{"compound": "Nb2WMoS8", "space_group": "P-6m2", "system": "Br substituting for S (site 1 of 4), 1 in 24", "method": "r2SCAN", "remark": "doubtful", "density of electronic states g(E) within roughly 0.4 eV on either side of the Fermi level [states/eV per atom]": 0.318}
{"compound": "ordered BiBr1.5I1.5", "space_group": "Cm, no. 8", "system": "nanosheet, layer count 1", "method": "PBE+D3(BJ)", "remark": "doubtful", "directionally averaged hole effective mass (harmonic mean) [m₀]": 3.000}
{"compound": "InN", "system": "thin (11-20)-oriented layer, thickness ≈ 7 Å, Sc substituted for the outermost In", "method": "r2SCAN", "E_vac − E_VBM [eV]": 3.87}
{"compound": "CoNiCu2", "space_group": "Pmmm", "system": "(110) surface, 8.1 Å film", "method": "PBEsol", "mean NN distance [Å]": 2.387, "film thickness measured between the outermost atomic centers [Å]": 6.165, "shortest interatomic distance [Å]": 2.268}
{"compound": "YNbO4", "space_group": "P21", "system": "(100) surface, 15.6 Å film", "method": "PBE0@PBE", "calculated lowest direct bandgap [eV]": 5.556, "experiment": "bulk YNbO4 (monoclinic fergusonite, C2/c): band gap 4.55 eV (powder, UV-vis diffuse reflectance)"}
{"compound": "TiVNb2O8", "space_group": "Immm, no. 71", "method": "PBEsol", "Ti–neighbour distance averaged over the 6 closest atoms [Å]": 1.973}
{"compound": "WS2", "space_group": "P63/mmc, no. 194", "system": "nanosheet, 2 layers thick", "method": "rev-vdW-DF2", "E_vac − E_VBM [eV]": 5.51, "experiment": "WS2 (R3m): ionisation energy 5.74 eV (film, 1 layer)"}
{"compound": "Pd4TeS7", "space_group": "R3", "method": "PET-OMat-S (machine-learned potential)", "volume [Å³/atom]": 18.6}
{"compound": "MgSnN2 (11-20) surface", "space_group": "R3m, no. 160", "system": "6.8 Å thick layer", "method": "r2SCAN+rVV10", "E_vac − E_VBM [eV]": 5.31}
{"compound": "ordered Hf0.75Zr0.25N", "space_group": "Pm-3m, no. 221", "method": "PET-OMat-S (machine-learned potential)", "bulk modulus K [GPa]": 252}
{"compound": "TaSi3C4", "space_group": "P3m1, no. 156", "system": "neutral tantalum monovacancy, vs. pure elements, 32 atoms/cell", "method": "PBEsol", "E_f [eV]": 3.41}
{"compound": "B3Al3P5As", "space_group": "Pmm2, no. 25", "method": "PBE", "unit-cell parameter a [Å]": 3.539, "b [Å]": 10.57, "length of lattice vector c [Å]": 5.275}
{"compound": "AlN", "system": "nanosheet", "method": "PBE", "CBM depth below vacuum [eV]": 2.42}
{"compound": "monoclinic ZrO2 (100) surface", "system": "5.1 Å thick layer", "method": "PBE0@PBE", "CBM depth below vacuum [eV]": 2.99, "experiment": "ZrO2 (phase not stated): electron affinity 2.5 eV"}
{"compound": "InSn3", "space_group": "Fm-3m, no. 225", "method": "PBEsol", "remark": "doubtful: the k-mesh, or the interpolation on it, may be too coarse", "volume [Å³/atom]": 26.3}
{"compound": "AlCu", "space_group": "R-3m, no. 166", "method": "PBE+D3(BJ)", "density of electronic states g(E) within roughly 0.4 eV on either side of the Fermi level [states/eV per atom]": 0.327}
{"compound": "ordered In0.5Ga0.5S", "space_group": "P-3m1, no. 164", "method": "PBE+D3(BJ)", "ΔEf [eV/atom]": -0.64}
{"compound": "TaWMo2P4", "space_group": "Amm2", "system": "neutral Mo vacancy (site 1 of 2), 24-atom cell, from the pure elements", "method": "PBEsol", "E_f [eV]": 2.24}
{"compound": "ordered W0.5Mo0.5", "system": "thin (001)-oriented layer, approximately 9 Å thick, {110} in cubic notation", "method": "PBEsol", "density of electronic states g(E) within roughly 0.2 eV on either side of the Fermi level [states/eV per atom]": 0.835}
{"compound": "V3Sb2", "space_group": "R-3m", "method": "optB86b-vdW", "remark": "doubtful: it includes the strain energy of another functional's geometry", "ΔEf [eV/atom]": -0.15}
{"compound": "CsCl-type RbI", "space_group": "Pm-3m", "system": "Cs substituting for Rb, 1 in 16", "method": "PBE0@PBE", "calculated widest band gap in the vicinity of the Fermi level [eV]": 5.285, "calculated energy gap between occupied and unoccupied states [eV]": 5.285, "experiment": "undoped RbI (Fm-3m): band gap 6.24 eV (from Wannier series limit, n=1 and 2 lines, optical exciton series)"}
{"compound": "ordered Si0.5Sn0.5 (11-20) surface", "space_group": "P63mc, no. 186", "system": "6.3 Å layer with hydrogen surface passivation", "method": "r2SCAN", "E_vac − E_VBM [eV]": 5.20}
{"compound": "TiMo7", "space_group": "Cmmm, no. 65", "system": "substitutional tantalum on the titanium site, 1 in every 4 substituted", "method": "r2SCAN", "unit-cell parameter a [Å]": 6.313, "b [Å]": 8.914, "length of lattice vector c [Å]": 4.468, "average distance from the dopant site to its 8 nearest neighbors [Å]": 2.744, "relative change in mean atomic volume [%]": 0.463}
{"compound": "beta-Ga2O3", "method": "PW91", "remark": "doubtful: it includes the strain energy of another functional's geometry", "ΔEf [eV/atom]": -1.91, "experiment": "formation enthalpy -1089.1 kJ/mol (β, monoclinic)"}
{"compound": "Fe", "space_group": "Fm-3m, no. 225", "method": "PBEsol", "remark": "doubtful", "unit-cell parameter a [Å]": 3.403, "density ρ [g/cm3]": 9.416, "mean NN distance [Å]": 2.406, "Fe–neighbour distance averaged over the 12 closest atoms [Å]": 2.406, "experiment": "Fe (Fm-3m): a = 3.577 Å (nanostructure); Fe (Im-3m): density 7.86 g/cm³ (pure)"}
{"compound": "Mg2HgS2Se", "space_group": "P3m1, no. 156", "method": "B3LYP", "calculated widest band gap in the vicinity of the Fermi level [eV]": 1.988, "calculated energy gap between occupied and unoccupied states [eV]": 1.988}
{"compound": "ordered Hf0.5Zr0.5S1.5Te0.5", "space_group": "P3m1, no. 156", "method": "LDA", "density of electronic states g(E) within roughly 0.4 eV on either side of the Fermi level [states/eV per atom]": 0.220}
{"compound": "ordered AlAs0.5P0.5", "space_group": "P-4m2, no. 115", "system": "substitutional cadmium on the aluminum site, 1 in every 16 substituted", "method": "PBE", "energy of substitution [eV]": 1.75}
{"compound": "Ga3PAs2", "space_group": "P3m1", "system": "(11-20) surface, 5.9 Å film", "method": "SevenNet-l3i5 (machine-learned potential)", "surface energy σ [J/m²]": 0.63}
{"compound": "ordered Sb2Se2.5S0.5", "space_group": "Pmn21, no. 31", "method": "PBE+D3(BJ)", "volume [Å³/atom]": 26.0}
{"compound": "zinc-blende CdTe", "space_group": "F-43m, no. 216", "system": "substitutional antimony on the tellurium site, 1 in every 16 substituted", "method": "r2SCAN", "remark": "doubtful: it includes the strain energy of another functional's geometry", "energy of substitution [eV]": 1.75}
{"compound": "Rb2PtI6", "space_group": "Fm-3m, no. 225", "method": "PBEsol", "bulk modulus K [GPa]": 13}